crystal & symmetry & system & theory & remark & volume per atom [Å3/atom] & experimental value \\
\hline
monoclinic NiAl4 & C2/m, No. 12 & at 10 GPa & PET-OMAD-S (machine-learned potential) & - & 13.2 & - \\
monoclinic ordered PbTe0.5S0.5 & Cm, No. 8 & - & PET-OMat-S (machine-learned potential) & - & 32.6 & - \\
hexagonal Bi2MoN2O2 & P-6m2, No. 187 & at 2.5 GPa & SevenNet-0 (machine-learned potential) & - & 15.8 & - \\
tetragonal EuSrTi2O6 & I-42m, No. 121 & +1% isotropic strain within the (100) plane & MACE-MPA-0 (machine-learned potential) & - & 12.4 & - \\
hexagonal Ti2Co2GeSi & P-6, No. 174 & uniaxial strain ε = +3% along [0001] & GGA-PBEsol & - & 13.1 & - \\
CuSbS2 & R3m & at 2 GPa & r²SCAN & - & 21.1 & CuSbS2 (Pnma) at ambient pressure: volume = 20.69 Å³/atom (diffraction) \\
cubic boron arsenide & F-43m, No. 216 & -0.8% isotropic strain within the (001) plane & GGA-PBEsol & - & 13.4 & unstrained BAs (F-43m): volume = 13.63 Å³/atom (diffraction) \\
WO3 & P1 & -0.75% biaxial strain in the (001) plane & GGA-PBE & - & 16.3 & unstrained WO3 (P21/c): volume = 13.22 Å³/atom (diffraction) \\
trigonal ordered In0.75Ga0.25Se & P3m1, No. 156 & - & MACE-MPA-0+D3(BJ) (machine-learned potential) & - & 28.9 & - \\
orthorhombic KYZr2O6 & Amm2, No. 38 & - & r²SCAN & - & 14.1 & - \\
rhombohedral CaPdBr6 & R-3, No. 148 & - & RPBE & - & 31.0 & - \\
tetragonal ordered HgSe0.8Te0.2 & I-4m2, No. 119 & uniaxial strain ε = -1% along [001] & GGA-PBEsol & - & 30.0 & - \\
monoclinic aluminum tantalate (AlTaO4) & C2/m, No. 12 & uniaxial strain ε = +1.5% along [010] & GGA-PBE & - & 12.2 & unstrained AlTaO4 (C2/m): volume = 11.73 Å³/atom (diffraction) \\
monoclinic SnGe2S3 & Cm, No. 8 & - & PET-OMAD-S (machine-learned potential) & doubtful: it relaxed to a cell whose proportions differ from the given one's by over 8% & 20.9 & - \\
rhombohedral PbHgTe2 & R-3m, No. 166 & at 2 GPa & GGA-PBE & - & 30.7 & - \\
CsCl-type TiRu & - & uniaxial strain ε = +1.2% along [110] & r²SCAN & - & 14.5 & unstrained TiRu (Pm-3m): volume = 14.47 Å³/atom (diffraction) \\